First-principles data

NaHf2N3 [#164], biaxially strained by -0.5% in the (0001) plane / BLYP / volume per atom: 13.0 Å3/atom
zinc-blende CdSe [#216], biaxially strained by +1.5% in the (111) plane / WC / volume per atom: 28.8 Å3/atom [experiment: unstrained CdSe (P63mc): volume = 28.05 Å³/atom (diffraction)]
Sr3PbSe4 [#123], biaxially strained by +0.5% in the (001) plane / DFT-PBEsol / volume per atom: 29.7 Å3/atom
Pt2AgZn [#25] / DFT-PBEsol / volume per atom: 15.0 Å3/atom
RbPSSe2 [Immm] / PET-OMAD-S (machine-learned potential) / volume per atom: 29.1 Å3/atom
SrCaMgAsBi [#36] / PET-OMAD-S (machine-learned potential) / volume per atom: 29.6 Å3/atom
ordered Sc0.5Al0.5N [#65] / DFT (LDA) / volume per atom: 9.6 Å3/atom
AlSe [Fm-3m] / OFR2 / volume per atom: 19.8 Å3/atom
CaScCu2Ge2 [#164] / LAK / volume per atom: 18.8 Å3/atom
MgCoNi2C [#123] / DFT-PBEsol / volume per atom: 10.6 Å3/atom
ordered CuAlSe0.5S1.5 [#5], -1% [010] uniaxial strain / SOGGA / volume per atom: 18.6 Å3/atom
Sr4GeS5 [#79], at p = 4 GPa / HSE12s / volume per atom: 24.6 Å3/atom
Ca2TeH2 [#139] / DFT-PBEsol / volume per atom: 18.2 Å3/atom
ordered Hg0.75Zn0.25S0.25Te0.75 [#160] / Stillinger-Weber (force field) / volume per atom: 29.9 Å3/atom
AgHg2InSe4 [#121] / r2SCAN+D3(BJ) / volume per atom: 28.3 Å3/atom
orthorhombic MgGeN2 [#33] / vdW-DF-cx / volume per atom: 12.2 Å3/atom
B1 SrO / DFT-PBEsol / volume per atom: 16.9 Å3/atom [experiment: volume = 14.99 Å³/atom (diffraction)]
rutile SnO2 [#136], biaxially strained by -1.2% in the (100) plane / PET-OMat-S+D3(BJ) (machine-learned potential) / volume per atom: 12.3 Å3/atom [experiment: unstrained SnO2 (P42/mnm): volume = 11.91 Å³/atom (diffraction)]
ZrPtSe2Te2 [#156], -0.75% [11-20] uniaxial strain / rVV10 / volume per atom: 26.5 Å3/atom
rhombohedral Ni3C / DFT-HSE06 / volume per atom: 9.5 Å3/atom
TaMo [#227] / DFT-HSE06 / volume per atom: 16.5 Å3/atom
NbPt4 [#87] / DFT-r2SCAN / volume per atom: 15.6 Å3/atom
Al3InGa2As2P4 [#5] / DFT-HSE06 / volume per atom: 22.0 Å3/atom
ordered In2Sb0.5P0.5Bi [#82] / DFT-PBEsol / volume per atom: 33.5 Å3/atom